With TASK, we obtain for ZnMoO4 (P2/c) (-1.5% biaxial strain in the (100) plane) a theoretical bandgap energy of 2.95 eV. Experiment gives ZnMoO4 (P2/c) an optical gap of 3.17 eV (at an unstated temperature, by optical absorption, on a powder of microcrystals).
Calculations on Sr2IrGe (#38) with HSE06 (remark: doubtful: it includes the strain energy of another functional's geometry) yield a formation energy of -0.47 eV per atom.
Calculations on Sn3InO (Pm-3m) (-1% biaxial strain in the (001) plane) with HSE06 yield a lowest optical phonon frequency at Γ (imaginary shown as negative) of -218.3 1/cm.
Calculations on ZnNbF6 (#149) with LDA (remark: doubtful: a missing or small moment may come from starting with too little spin, or none) yield a lowest optical phonon frequency at Γ (imaginary shown as negative) of 103.7 1/cm.
Calculations on NbRuSi (P4/nmm) with HSE06 yield a DOS within ~0.2 eV of E_F of 0.568 states/eV per atom, a Voigt–Reuss–Hill shear modulus of 86.65 GPa, a Hill-averaged Young's modulus of 228.0 GPa, a single-crystal elastic constant C11 of 256.2 GPa, a single-crystal elastic constant C12 of 139.1 GPa and a single-crystal elastic constant C13 of 185.2 GPa.
Calculations on GeSb2Se4 (#166) (-0.75% [0001] uniaxial strain) with rVV10 yield an average volume per atom of 26.8 Å³ per atom.
With r2SCAN, we obtain for CaScLi2Ga2 (#164) a lowest optical phonon frequency at Γ (imaginary shown as negative) of 92.36 1/cm.
With HISS, we obtain for infinite-layer SrCuO2 (#123) (+1.2% [110] uniaxial strain) a theoretical bandgap energy of 0.00 eV. Experiment gives unstrained SrCuO2 (phase not stated) an optical gap of 1.8 eV.
With rVV10, we obtain for SnGeO2 (P4mm) (remark: doubtful: the cell and its end members may not have kept one structure) a ΔH_mix relative to SnO (P4/nmm) and GeO (P4/nmm) of 13.55 meV/atom.
Calculations on RbKNaSb (#186) with r2SCAN0 yield a theoretical bandgap energy of 1.69 eV.
Calculations on Zr6In2N (#225) with PBEsol yield a DOS within ~0.2 eV of E_F of 1.157 states/eV per atom, a Voigt–Reuss–Hill shear modulus of 25.60 GPa, a Hill-averaged Young's modulus of 71.80 GPa, a single-crystal elastic constant C11 of 133.9 GPa, a single-crystal elastic constant C12 of 117.0 GPa and a single-crystal elastic constant C44 of 51.48 GPa.
With PET-OMat-S (machine-learned potential), we obtain for Ta3B4 (#71) an average volume per atom of 10.4 Å³ per atom. In the lab, it shows a volume of 10.30 Å³/atom (diffraction).